DFT results

We ran r²SCAN on cubic SnCuNiSc in F4̄3m and found that its volume per atom is 15.5 Å³/atom.

When TlNa3O2 (Pnma) is measured, the volume is 17.18 Å³/atom (diffraction). We ran r²SCAN on orthorhombic TlNa₃O₂ in Pnma and found that its volume per atom is 17.0 Å³/atom.

When monoclinic Ra₃NCl₃ in C2/m is calculated with r2SCAN+rVV10, the volume per atom is 34.8 Å³/atom.

We ran r2SCAN+rVV10 on triclinic CeAgNa₂Cl₈ in P1̄ and found that its volume per atom is 26.2 Å³/atom.

When triclinic IrCuCa₂O₆ in P1̄ is calculated with r2SCAN+U, the volume per atom is 11.6 Å³/atom.

When monoclinic Rb₂ThS₄H₂ in C2/m is calculated with r2SCAN+rVV10, the volume per atom is 25.5 Å³/atom.

We ran r2SCAN+rVV10 on tetragonal Al₂AsSe₄ in P4/nnc and found that its volume per atom is 24.9 Å³/atom.

When monoclinic Y₅CsS₈ in C2/m is calculated with r2SCAN+rVV10, the volume per atom is 26.9 Å³/atom.

We ran r2SCAN+rVV10 on monoclinic PdNaCl₄ in P2₁/c and found that its volume per atom is 22.9 Å³/atom.

When TaNb3Mo4 in Pmmm is calculated with r²SCAN, the volume per atom is 16.6 Å³/atom.

We ran r2SCAN+U on orthorhombic PuTl₂F₆ in Immm and found that its volume per atom is 18.6 Å³/atom.

When monoclinic Ga₃Zn₄Ag in C2/m is calculated with r²SCAN, the volume per atom is 16.1 Å³/atom.

When triclinic GaInS₃ in P1 is calculated with r2SCAN+rVV10, the volume per atom is 22.8 Å³/atom.

We ran r²SCAN on monoclinic BiGa₃In in C2/m and found that its volume per atom is 23.8 Å³/atom.

When tetragonal FeSr₂O₃S in P4/nmm is calculated with r²SCAN, the volume per atom is 15.2 Å³/atom.

When trigonal Sn₃Co₂La₉ in P3̄m1 is calculated with r²SCAN, the volume per atom is 30.5 Å³/atom.

We ran r²SCAN on Ca8Rh2Pd in Cm and found that its volume per atom is 29.7 Å³/atom.

In the lab, C7H14N4O5S (P1) shows a volume of 8.71 Å³/atom (298 K, diffraction). When triclinic C₇H₁₄N₄O₅S in P1 is calculated with r2SCAN+rVV10, the volume per atom is 8.3 Å³/atom.

When tetragonal FeAgCaF₆ in P4₂nm is calculated with r2SCAN+U, the volume per atom is 14.7 Å³/atom.

We ran r²SCAN on triclinic CrPuO₆H₂ in P1̄ and found that its volume per atom is 10.3 Å³/atom.

When K2Se3 (Cmc21) is measured, the volume is 30.89 Å³/atom (diffraction). When orthorhombic potassium triselenide in Cmc2₁ is calculated with r2SCAN+rVV10, the volume per atom is 29.9 Å³/atom.

We ran r²SCAN on orthorhombic UNiCaS₃ in Cmcm and found that its volume per atom is 20.3 Å³/atom.

When tetragonal Ir₅Mg₂GeB₂ in P4/mbm is calculated with r²SCAN, the volume per atom is 12.9 Å³/atom.

We ran r²SCAN on orthorhombic PuSiPO in Pmc2₁ and found that its volume per atom is 18.7 Å³/atom.